Simulation summary

We ran r²SCAN on orthorhombic Cu4SnGe (Cmcm, orthorhombic) and found that its V/N is 14.4 A^3/atom.

When CsInS2 (C2/c) is calculated with a photodiode's simulation (drift-diffusion, with HSE06's gap and AMSET on r²SCAN's bands) (remark: for evenly absorbed light, since the calculation absorbs none), the PD bandwidth is 0.74 GHz and the J_sat is 244.4 A/cm².

We ran r²SCAN on alpha-CsCl and found that its V/N is 35.7 A^3/atom. Experimentally, CsCl (Pm-3m) has a volume of 35.04 Å³/atom (diffraction).

We ran r²SCAN on orthorhombic Gd2GaSbO7 (Imma, orthorhombic) and found that its incompressibility is 188 GPa.

We ran HSE06 on β-ZrMo2O8 (remark: without LO-TO splitting) and found that its top zone-centre optical mode is 1072 cm⁻¹.

We ran r²SCAN on ScNi2B2C (I4/mmm) and found that its incompressibility is 211 GPa.

When trigonal TlTiSbO6 (P312, trigonal) is calculated with r²SCAN+U+rVV10, the ρ is 7.13 g cm⁻³ and the decomposition energy (negative if stable) is 33 meV per atom.

When orthorhombic ScNiGa2 (Cmcm, orthorhombic) is calculated with r²SCAN, the bulk resistivity at room temperature is 19.5 micro-ohm cm.

When LuYO2(O2) (Cm) is calculated with r²SCAN, the V/N is 12.5 A^3/atom.

When trigonal GeAs4S7 (P-3m1, trigonal) is calculated with HSE06+D3, the magnetization M is 0.00 μ_B/atom.

When cubic SrFe4Sb12 (Im-3, cubic) is calculated with r²SCAN, the calculated bandgap energy is 0.00 eV. Measurements on SrFe4Sb12 (Im-3) find a band gap of 0 eV (filled skutterudite, a metal, no gap).

We ran phonons at Γ and the response to a field (r²SCAN+rVV10) on tetragonal MgZnTe2 (P-4m2, tetragonal) and found that its relative permittivity ε_r (static, AMSET input) is 8.8 and its ħω_po is 29 meV.